DFT results

When Ti2IrNiSi2 [Pmn21] (-3% biaxial strain in the (100) plane) is calculated with DFT-r2SCAN, the a is 3.846 Å, the length of lattice vector b is 6.032 Å, the lattice parameter c is 6.917 Å, the calculated density is 8.336 g/cc, the mean nearest-neighbor separation is 2.401 Å and the shortest Ir–neighbor distance in the first coordination shell is 2.343 Å.

We ran PBE+SOC on an atomically thin sheet of magnesium monoxide (MgO) and found that its CBM depth below vacuum is 1.95 eV.

When MoW₃S₂Se₆ [P3m1] (uniaxial [1-100] strain of -1%) is calculated with PET-OMAD-S+D3(BJ) (machine-learned potential), the strain energy E_s is 1.213 meV per atom and the longitudinal stress in uniaxial tension (+) or compression (−) is -2.116 GPa.

We ran DFT-PBEsol on Ga4PAs2Sb [P3m1] and found that its a is 4.033 Å, its lattice parameter c is 13.31 Å, its calculated density is 5.151 g/cc and its mean nearest-neighbor separation is 2.442 Å.

We ran DFT-PBE on Cd₃S₂Se [P3m1] and found that its a is 4.256 Å, its lattice parameter c is 10.44 Å, its calculated density is 4.871 g/cc and its mean nearest-neighbor separation is 2.586 Å.

We ran GLLB-SC on Sn₃Zr₃N₈ [R3] and found that its computed E_g^dir is 2.417 eV.

When MgCuO2 [P3m1] is calculated with PBE+U, the density of states within about 0.2 eV of the Fermi energy is 0.184 states/eV per atom, the spin polarisation of the electronic states near the Fermi level is -86.90 % and the highest spin moment of any atom is 0.801 Bohr magnetons.

When Bi₂TeI [R-3m] (under biaxial strain of +1.5% in the (0001) plane, other dimensions fixed) is calculated with CHGNet 0.3.0+D3(BJ) (machine-learned potential), the strain energy E_s is 1.985 meV per atom and the direction-averaged in-plane stress σ_ip (positive for tension) is 0.545 GPa.

When CaPb₂Cl₆ [I4/mmm] is calculated with DFT-r2SCAN, the heat of formation is -1.68 eV atom⁻¹.

When NbTaCN [R3m] (ε_biax = -1% in the (0001) plane) is calculated with DFT-PBEsol, the density of states within about 0.2 eV of the Fermi energy is 0.305 states/eV per atom, the average v_F is 7.927 10⁵ m/s, the strain energy E_s is 4.224 meV per atom and the direction-averaged in-plane stress σ_ip (positive for tension) is -6.083 GPa.

We ran GW (G0W0 from PBE) on HgMgSe₂ [P3m1] (uniaxially strained by -2.25% along [1-100], zero transverse strain) and found that its computed energy gap is 0.84 eV.

When K₂GeAs₂ [Ibam] (ε_biax = +2% in the (001) plane) is calculated with MACE-MPA-0 (machine-learned potential), the atomic volume is 32.4 Å³ per atom. When unstrained K2GeAs2 (Ibam) is measured, the volume is 30.58 Å³/atom (diffraction).